compound & symmetry & system & functional & remark & result & measured \\
\hline
monoclinic NaAgMnTe$_{2}$ & Cm & - & DFT (PBEsol) & - & net spin moment 0.00 Bohr magnetons per atom & - \\
tetragonal GeO$_{2}$ & I4$_{1}$/amd & - & r2SCAN+rVV10 & doubtful: it includes the strain energy of another functional's geometry & total energy with respect to the C2/m structure -157.2 meV per atom & - \\
MgZnC & F-43m & - & r2SCAN meta-GGA & - & median optical excitation energy 4.918 eV & - \\
Zr3Ti3Sn2Ga & P-62m & - & r2SCAN-L & - & N(E) within ~0.2 eV of E$_{F}$ 0.811 states/eV per atom & - \\
orthorhombic C$_{14}$H$_{8}$Se$_{2}$ & Pbca & - & PET-OMat-S+D3(BJ) (machine-learned potential) & - & V/N 11.5 Å³ per atom & volume 11.95 Å³/atom (293 K, diffraction) \\
monoclinic H$_{8}$Mn$_{3}$P$_{2}$O$_{12}$ & P2$_{1}$/c & - & DFT (PBEsol) & not the ground state; doubtful & electron effective mass m* 4.56 mₑ & - \\
orthorhombic PbH$_{3}$BrClF & Pnma & at 4 gigapascals & r2SCAN+D3(BJ) & - & V/N 15.7 Å³ per atom & - \\
L12 FePd$_{3}$ & - & - & DFT (PBEsol) & - & N(E) within ~0.2 eV of E$_{F}$ 0.888 states/eV per atom; spin polarization around the Fermi energy -51.55 %; maximum spin magnetic moment on a single atom 3.324 Bohr magnetons & ordered moment 2.73 μB (Cu3Au type, for Fe, 300 K, neutron diffraction and magnetization) \\
Fe3Pt12Cu & P4/mmm & - & r2SCAN+rVV10 & not the ground state & enthalpy of formation -0.25 eV atom⁻¹ & - \\
Ge6S3Se2Te & Cm & +1.2% biaxial strain in the (001) plane & WC & doubtful: the gap is so narrow that the bands may be crossed or inverted & theoretical lowest direct bandgap 0.143 eV & - \\
A-type Pu$_{2}$O$_{3}$ & - & - & r2SCAN+SOC & doubtful & N(E) within ~0.2 eV of E$_{F}$ 0.979 states/eV per atom & - \\
rhombohedral Hf$_{5}$ZrO$_{3}$ & R3 & - & DFT-LDA & - & N(E) within ~0.2 eV of E$_{F}$ 0.255 states/eV per atom & - \\
KGdSeS & P2/m & - & HSE06 hybrid DFT & - & lowest optical-branch frequency at the BZ center (negative for an imaginary mode) 66.44 cm⁻¹ & - \\
MgFe2O4 & Fd-3m & - & DFT (PBEsol) & not the ground state & V/N 10.5 Å³ per atom & volume 10.43 Å³/atom (diffraction) \\
trigonal HfSn$_{2}$PtSe$_{8}$ & P3m1 & - & r2SCAN0 & - & theoretical lowest direct bandgap 2.477 eV & - \\
CdI2-type SiS2 & P-3m1 & +4.5% shear strain between [0001] and [11-20] & rMS-RPBEl & - & theoretical bandgap 1.73 eV & - \\
tetragonal CsRbBrI & P4/mmm & uniaxially strained by -1% along [100] & B3PW91 & - & theoretical lowest direct bandgap 5.433 eV & - \\
BaCaAl4O8 & Pm & - & HSE06 hybrid DFT & - & theoretical lowest direct bandgap 6.151 eV; median optical excitation energy 13.91 eV & - \\
hexagonal Mg$_{2}$RuGa & P6$_{3}$/mmc & - & r2SCAN meta-GGA & - & N(E) within ~0.2 eV of E$_{F}$ 0.498 states/eV per atom & - \\
tetragonal Ni$_{3}$Bi & I4/mmm & - & DFT (PBEsol) & - & θ$_{D}$^el 256.8 K & - \\
T′-La2CuO4 & I4/mmm & +1.6% biaxial strain in the (100) plane & MACE-MPA-0 (machine-learned potential) & - & V/N 14.9 Å³ per atom & unstrained La2CuO4 (Cmce): volume 13.63 Å³/atom (diffraction) \\
monoclinic C$_{6}$H$_{10}$Br$_{2}$N$_{2}$Pt & P2$_{1}$/c & at 4 gigapascals & HSE06+D3 & doubtful & direction-averaged hole mass m$_{h}$ (harmonic mean) 2.315 mₑ & - \\
HfZr2S2Te3Se & P1 & - & r2SCAN+D3(BJ) & - & V/N 27.5 Å³ per atom & - \\
orthorhombic Pb$_{2}$HfS$_{4}$ & Pbam & - & DFT (PBEsol) & - & direction-averaged hole mass m$_{h}$ (harmonic mean) 0.255 mₑ; Voigt–Reuss–Hill shear modulus 19.08 GPa; aggregate Young's modulus Y (VRH) 50.53 GPa; VRH Poisson's ratio 0.324; aggregate compressional wave velocity V$_{P}$ 3.200 km s⁻¹ & - \\